Compound	Symmetry	System	Functional	Remark	Result	observed
AgBSe2	P-1	sheet, 1 layer	PBEsol+D3(BJ)	-	ionization energy 5.61 eV	-
tetragonal Ga-Sn-Bi compound Ga2SnBi2	#139	(101) surface plane, 3.7 Å slab	PBEsol+D3	doubtful	mean density of states in a window of roughly ±0.2 eV centred on E_F 0.637 states/eV per atom	-
double perovskite Ca2FeOsO6	-	(010) surface plane, 8.3 Å slab	PBEsol	doubtful	theoretical bandgap energy 0.00 eV	bulk Ca2FeOsO6 (P21/c): band gap 1.2 eV
monoclinic Ag-Al compound Ag2Al	#11	(010) surface plane, 6.0 Å slab	r²SCAN+SOC	-	mean density of states in a window of roughly ±0.2 eV centred on E_F 0.285 states/eV per atom	-
LiNbO3-type magnesium titanate	#161	Br_O, sublattice concentration 1/24	DD-RSH-CAM	doubtful	theoretical width of the largest electronic gap close to E_F 3.709 eV	undoped MgTiO3 (R-3): band gap 3.7 eV (298 K)
cubic Ag-Cu-Al compound AgCuAl6	#225	Co_Cu, sublattice concentration 1/4	N12	doubtful: it includes the strain energy of another functional's geometry	substitution energy -0.63 eV	-
tetragonal potassium chromium oxide (KCr4O8)	#87	-	PBEsol	-	mean density of states in a window of roughly ±0.4 eV centred on E_F 0.346 states/eV per atom; spin polarization near E_F 99.31 %; max. atomic spin moment m_s 1.964 Bohr magnetons	-
orthorhombic Hf-Pt-Pd compound HfPt3Pd4	#71	-	PBEsol	-	volume 15.2 Å³/atom	-
rhombohedral indium gallium aluminum arsenide (InGa5AlAs7)	#160	V_Ga^0 (site 2 of 5), supercell of 42 atoms	r²SCAN+D3(BJ)-ATM	doubtful: the moment doesn't fit the electron count, so bands are partly filled on this k-mesh	theoretical occupied-unoccupied gap 0.000 eV	-
trigonal strontium magnesium sulfide (Sr2MgS3)	#164	(10-10) surface plane, 3.5 Å slab	HSE06	-	theoretical minimum vertical band gap 1.920 eV	-
monoclinic Ba2GeSe4	#11	-	SOGGA	-	theoretical width of the largest electronic gap close to E_F 1.457 eV; theoretical occupied-unoccupied gap 1.457 eV	-
monoclinic cesium zinc iodide (CsZnI3)	#12	-	PBEsol	-	ΔH_f -1.17 eV/atom	-
orthorhombic Zn3SSeTe	#44	(100) surface plane, 4.0 Å slab	HSEsol	-	theoretical minimum vertical band gap 2.787 eV	-
tetragonal yttrium nickel silicide (YNi3Si3)	#139	V_Ni^0 (5-fold site), 28-atom supercell, elemental reference states	LDA	doubtful: it includes the strain energy of another functional's geometry	formation enthalpy 2.30 eV	-
CaPdAgZn	R3m	Li substituting for Pd, 1 in 8	PBEsol	-	mean density of states in a window of roughly ±0.4 eV centred on E_F 0.414 states/eV per atom	-
monoclinic PtBrCl2	#15	-	PBEsol	doubtful	directionally averaged hole effective mass (harmonic mean) 0.922 m_0	-